First-principles data

Within PBE, AuCuCd₂Pb₂ [F222, orthorhombic] (+1.5% uniaxial strain along [001]) is found to have a volume of 23.3 Å³ per atom.
Within PBEsol, ScNbO₄ [Pmn2₁, orthorhombic] (-2% uniaxial strain along [001]) is found to have a volume of 11.2 Å³ per atom.
IrRh [Pmmm, orthorhombic] was studied in r2SCAN, where its volume equals 14.0 Å³ per atom.
Within PBEsol0, InGa4N5 [I-4] is found to have a calculated band gap of 3.06 eV. In the lab, InGa4N5 (alloy, P63mc) shows a band gap of 2.66 eV (film, 45 nm, band-edge photoluminescence peak).
AgSb₃ [Pm3̄m, cubic] was studied in PBE, where its formation energy equals 0.29 eV per atom.
Within HSE06, Hf₂ZrCrN₄ [Pmm2, orthorhombic] is found to have a magnetic moment of 0.39 μB per atom.
Within PBEsol, face-centered cubic Au is found to have an elastic constant C44 of 36.70 GPa, a Poisson's ratio (Hill average) of 0.433, a longitudinal speed of sound in a polycrystal of 3.295 km/s, a transverse speed of sound in a polycrystal of 1.133 km/s and an elastic Debye temperature of 149.3 K. Experiment gives it a C44 of 42 GPa (fcc), a Poisson's ratio of 0.42 (hard drawn), a longitudinal speed of sound of 3.24 km/s (approximate), a transverse speed of sound of 1.2 km/s (approximate) and a Debye temperature of 162 K (fcc).
HgZn₂Sn₃P₆ [P4̄m2, tetragonal] (+2% biaxial strain in the (110) plane) was studied in PET-MAD-S 1.6 (machine-learned potential), where its volume equals 24.0 Å³ per atom.
Within PBEsol, a 2D form of ordered MnSe₀.₇₅Te₀.₂₅ is found to have a density of states within about 0.2 eV of the Fermi level of 0.504 states/eV per atom, a spin polarisation near the Fermi level of 37.60 % and a largest spin moment on one atom of 1.553 μB.
Zr5Te2Se2 [C2/m] was studied in r2SCAN (remark: doubtful: it includes the strain energy of another functional's geometry), where its formation energy equals -1.11 eV per atom.
A sheet of Bi4SeTe5 (+2% uniaxial strain along a shortest lattice vector) was studied in PBE (remark: doubtful), where its electron affinity equals 4.81 eV.
Within PBEsol, Sc₂In₂AlN₅ [C2/m, monoclinic] (-0.75% uniaxial strain along [010]) is found to have a volume of 11.2 Å³ per atom.
Within r2SCAN, Sn3C2Ge [P3m1] is found to have a density of states within about 0.2 eV of the Fermi level of 0.148 states/eV per atom.
CuAsSe₂ [R3m, rhombohedral] was studied in SevenNet-0 (machine-learned potential) (remark: doubtful: it relaxed to a cell whose proportions differ from the given one's by over 8%), where its formation energy equals -0.03 eV per atom. Experiment gives CuAsSe2 (phase not stated) a formation enthalpy of -73.8 kJ/mol, or -0.191 eV/atom (298 K, EMF).
RuIr [P6̄m2, hexagonal] was studied in PBE, where its density of states within about 0.2 eV of the Fermi level equals 0.914 states/eV per atom and its mean Fermi velocity equals 5.306 10⁵ m/s.
Within r2SCAN, ordered Sn₁.₅Ge₁.₅N₄ [R3, rhombohedral] is found to have a calculated smallest direct gap of 1.047 eV.